Formula & Space group & Case & Functional & Remark & Theoretical minimum direct energy gap [eV] & experiment \\
\hline
Zn2CdSSe2 & I-4m2 & cell parameters taken from MgZn2SSe2 & HSE06@PBE & - & 2.214 & - \\
SnSi5 & I-4m2 & under biaxial strain of +3% in the (001) plane & B3LYP & - & 1.305 & - \\
ZrSiC2 & P3m1 & uniaxial [11-20] strain of +2.4%, laterally clamped & HSE06@PBE & - & 1.727 & - \\
cubic indium phosphide & F-43m & (111) biaxial strain, ε∥ = +1.5%, ε⊥ = 0 & GW (G0W0 from PBE) & - & 0.906 & unstrained InP (F-43m): band gap = 1.35 eV (300 K) \\
AlSc2N3 & P-3m1 & - & PBE0 & - & 3.758 & - \\
potassium auride oxide & Pm-3m & - & GGA-PBEsol & - & 0.536 & - \\
2H-silicon carbide & P6_3mc & under biaxial strain of +0.8% in the (11-20) plane & r2SCAN+D4 & - & 4.491 & unstrained SiC (3C, F-43m): smallest direct gap = 6.0 eV (298 K) \\
ordered ZnS0.5Se0.5 & P3m1 & - & HSE06@PBE & - & 2.644 & - \\
rutile-type silica & - & pressure: 4 GPa & B3LYP & - & 8.063 & SiO2 (P42/mnm) at ambient pressure: optical gap = 8.75 eV (single crystal, 290 K, optical absorption threshold) \\
CdCl2 & R-3m & +2.4% uniaxial strain along [11-20] & HSE06@PBE & - & 4.813 & unstrained CdCl2 (R-3m): band gap = 6.4 eV (single crystal, near-normal-incidence reflectance) \\
strontiofluorite (strontium fluoride) & - & under biaxial strain of -1.5% in the (110) plane & vdW-DF-cx & - & 7.173 & - \\
ordered Sc0.5Ga0.5N & P3m1 & cell parameters taken from ScInN2 & HSE & - & 2.513 & - \\
hexagonal Li3P & P63/mmc & - & GGA-PBEsol & - & 2.054 & - \\
alpha-germanium telluride & - & pressure: 1.5 GPa & B3LYP & - & 1.062 & - \\
matlockite-type SrFCl & - & - & HSE06@PBE & - & 7.338 & - \\
TlNaO2 & R-3m & under biaxial strain of -1% in the (0001) plane & PBE0@PBE & - & 2.596 & - \\
GaInScN3 & P3m1 & - & GGA-PBEsol & - & 1.787 & - \\
ordered Si0.5Ge0.5 & P-6m2 & under biaxial strain of -1.2% in the (10-10) plane & GFN1-xTB (tight binding) & doubtful: the gap is so narrow that the bands may be crossed or inverted & 1.025 & - \\
GaAl2P3 & P3m1 & - & GW (G0W0 from LDA) & - & 2.958 & - \\
zinc telluride & F-43m & pressure: 4 GPa & GW (G0W0 from PBE) & - & 2.647 & ZnTe (cubic, F-43m) at ambient pressure: band gap = 2.26 eV (300 K) \\
PtTiSi & F-43m & - & GW (G0W0 from PBE) & - & 2.382 & - \\
Ca3BN3 & P4/mmm & under biaxial strain of -2.4% in the (001) plane & PBE+rVV10L & - & 0.437 & - \\
boron nitride & F-43m & ε_[110] = -1.5%, uniaxial & PBEsol+D3(BJ) & - & 8.509 & BN (hexagonal (layered), P63/mmc): smallest direct gap = 6.42 eV (film, 300 K, photocurrent excitation spectroscopy) \\
AuScGe & F-43m & - & GW (G0W0 from PBE) & - & 0.936 & - \\
cubic boron arsenide & - & (001) biaxial strain, ε∥ = +2.25%, ε⊥ = 0 & mBJ & - & 3.510 & unstrained BAs (F-43m): smallest direct gap = 4.12 eV (298 K, ellipsometry) \\
ordered Mg0.5Zn0.5O & R-3m & under biaxial strain of +3% in the (0001) plane & HSE06@PBE & - & 4.345 & Mg0.5Zn0.5O (alloy, P63mc): band gap = 4.5 eV (film) \\
Zr2N2S & P-3m1 & under biaxial strain of +3% in the (0001) plane & LDA & - & 1.383 & - \\
ZnGeN2 & R-3m & - & PBE0@PBE & - & 2.940 & ZnGeN2 (orthorhombic, Pna21): band gap = 3.3 eV (direct) \\
cristobalite-like boron phosphate & - & under biaxial strain of +1% in the (001) plane & HSE06@PBE & - & 9.693 & - \\
potassium fluoride & Fm-3m & - & HSE06@PBE & - & 8.413 & band gap = 10.7 eV (rocksalt) \\
sodium yttrium sulfide & R-3m & - & HSE06@PBE & - & 4.235 & - \\
HgSrO2 & R-3m & - & r2SCANh & - & 4.013 & - \\